Computed values

Calculations on Ga3Ni2 [P-3m1, No. 164] with RPBE (remark: not checked against measurements) yield an electron-phonon mass enhancement parameter λ of 0.199, an a-axis transport EPC constant of 0.220, a transport electron-phonon coupling constant λ_tr along c of 0.199 and an ω_ln (log-averaged phonon frequency) of 16.5 meV.

With RPBE, we obtain for Cu2LiSi [Fm-3m, No. 225] (remark: not checked against measurements) an electron-phonon mass enhancement parameter λ of 0.293, a λ_tr of 0.305 and an ω_ln (log-averaged phonon frequency) of 17.9 meV.

With r²SCAN with spin–orbit coupling, we obtain for Be2Ta3 [P4/mbm, No. 127] (remark: not checked against measurements; the phonons aren't converged) an electron-phonon mass enhancement parameter λ of 0.632, an a-axis transport EPC constant of 0.643, a transport electron-phonon coupling constant λ_tr along c of 0.708 and an ω_ln (log-averaged phonon frequency) of 15.9 meV.

With DFT (PBEsol), we obtain for Ru2MgSc3 [P4/mmm, No. 123] (remark: not checked against measurements) an electron-phonon mass enhancement parameter λ of 0.241, an a-axis transport EPC constant of 0.237, a transport electron-phonon coupling constant λ_tr along c of 0.233 and an ω_ln (log-averaged phonon frequency) of 18.6 meV.

With RPBE, we obtain for NiSi2 [Fm-3m, No. 225] (remark: not checked against measurements) an electron-phonon mass enhancement parameter λ of 0.292, a λ_tr of 0.339 and an ω_ln (log-averaged phonon frequency) of 18.2 meV.

With DFT (r2SCAN), we obtain for AlTi2C MAX phase (remark: not checked against measurements) an electron-phonon mass enhancement parameter λ of 0.161, an a-axis transport EPC constant of 0.183, a transport electron-phonon coupling constant λ_tr along c of 0.163 and an ω_ln (log-averaged phonon frequency) of 35.2 meV.

Calculations on antifluorite Ir2P with r²SCAN with spin–orbit coupling (remark: not checked against measurements; the lattice has imaginary phonons at 295 K in one or more functionals) yield an electron-phonon mass enhancement parameter λ of 0.264, a λ_tr of 0.241 and an ω_ln (log-averaged phonon frequency) of 15.9 meV.

With DFT (r2SCAN), we obtain for Mg2Ni3Si [R-3m] (remark: not checked against measurements) an electron-phonon mass enhancement parameter λ of 0.154, an a-axis transport EPC constant of 0.164, a transport electron-phonon coupling constant λ_tr along c of 0.175 and an ω_ln (log-averaged phonon frequency) of 23.2 meV.

With DFT (r2SCAN), we obtain for B2 AgSc [Pm-3m, No. 221] (remark: not checked against measurements) an electron-phonon mass enhancement parameter λ of 0.386, a λ_tr of 0.492 and an ω_ln (log-averaged phonon frequency) of 10.2 meV.

Calculations on Ni2ScSi2 [I4/mmm, No. 139] with DFT (r2SCAN) (remark: not checked against measurements) yield an electron-phonon mass enhancement parameter λ of 0.356, an a-axis transport EPC constant of 0.390, a transport electron-phonon coupling constant λ_tr along c of 0.410 and an ω_ln (log-averaged phonon frequency) of 21.9 meV.

Calculations on GaCu2Sr [R-3m, No. 166] with r²SCAN with spin–orbit coupling (remark: not checked against measurements) yield an electron-phonon mass enhancement parameter λ of 0.445, an a-axis transport EPC constant of 0.466, a transport electron-phonon coupling constant λ_tr along c of 0.555 and an ω_ln (log-averaged phonon frequency) of 10.0 meV.

With DFT (r2SCAN), we obtain for rock salt TiN [Fm-3m, No. 225] (remark: not checked against measurements) an electron-phonon mass enhancement parameter λ of 0.757, a λ_tr of 1.05 and an ω_ln (log-averaged phonon frequency) of 33.2 meV.

With DFT (r2SCAN), we obtain for L12 In3Y (remark: not checked against measurements) an electron-phonon mass enhancement parameter λ of 0.531, a λ_tr of 0.530 and an ω_ln (log-averaged phonon frequency) of 11.2 meV.

With RPBE, we obtain for hcp Zn (remark: not checked against measurements) an electron-phonon mass enhancement parameter λ of 0.622, an a-axis transport EPC constant of 0.473, a transport electron-phonon coupling constant λ_tr along c of 0.824 and an ω_ln (log-averaged phonon frequency) of 8.00 meV. When it is measured, the electron–phonon coupling constant is 0.38 (hcp).

With r²SCAN with spin–orbit coupling, we obtain for Heusler SnCuRh2 (remark: not checked against measurements) an electron-phonon mass enhancement parameter λ of 0.104, a λ_tr of 0.111 and an ω_ln (log-averaged phonon frequency) of 13.0 meV.

With DFT (r2SCAN), we obtain for Nb [Im-3m, No. 229] (remark: not checked against measurements; the phonons aren't converged) an electron-phonon mass enhancement parameter λ of 1.67, a λ_tr of 1.49 and an ω_ln (log-averaged phonon frequency) of 10.3 meV. As measured, it has an electron–phonon coupling constant of 0.97 (empirical, from tunnelling and Tc data).

Calculations on Ta2N [P-3m1] with DFT (r2SCAN) (remark: not checked against measurements) yield an electron-phonon mass enhancement parameter λ of 0.615, an a-axis transport EPC constant of 0.705, a transport electron-phonon coupling constant λ_tr along c of 0.660 and an ω_ln (log-averaged phonon frequency) of 19.4 meV.

Calculations on Al3Zr4 [P6/mmm, No. 191] with RPBE (remark: not checked against measurements) yield an electron-phonon mass enhancement parameter λ of 0.305, an a-axis transport EPC constant of 0.302, a transport electron-phonon coupling constant λ_tr along c of 0.333 and an ω_ln (log-averaged phonon frequency) of 18.7 meV.

With RPBE, we obtain for L12 NbRu3 [Pm-3m] (remark: not checked against measurements) an electron-phonon mass enhancement parameter λ of 0.788, a λ_tr of 0.757 and an ω_ln (log-averaged phonon frequency) of 16.6 meV.

Calculations on L12 ZrAl3 [Pm-3m, No. 221] with DFT (r2SCAN) (remark: not checked against measurements) yield an electron-phonon mass enhancement parameter λ of 0.401, a λ_tr of 0.445 and an ω_ln (log-averaged phonon frequency) of 24.5 meV.

Calculations on hexagonal WC [P-6m2, No. 187] with DFT (PBEsol) (remark: not checked against measurements) yield an electron-phonon mass enhancement parameter λ of 0.152, an a-axis transport EPC constant of 0.158, a transport electron-phonon coupling constant λ_tr along c of 0.152 and an ω_ln (log-averaged phonon frequency) of 42.0 meV.

With RPBE, we obtain for ScNi2In [Fm-3m] (remark: not checked against measurements) an electron-phonon mass enhancement parameter λ of 0.326, a λ_tr of 0.354 and an ω_ln (log-averaged phonon frequency) of 12.4 meV.

With r²SCAN with spin–orbit coupling, we obtain for Nb2SnC MAX phase [P63/mmc] (remark: not checked against measurements) an electron-phonon mass enhancement parameter λ of 0.469, an a-axis transport EPC constant of 0.499, a transport electron-phonon coupling constant λ_tr along c of 0.528 and an ω_ln (log-averaged phonon frequency) of 22.8 meV.

Calculations on LiRhGa2 [Fm-3m] with DFT (PBEsol) (remark: not checked against measurements) yield an electron-phonon mass enhancement parameter λ of 0.742, a λ_tr of 0.776 and an ω_ln (log-averaged phonon frequency) of 10.5 meV. Experimentally, it has an electron–phonon coupling constant of 0.52 (polycrystal, by McMillan's formula, inverted McMillan formula from Tc and the Debye temperature).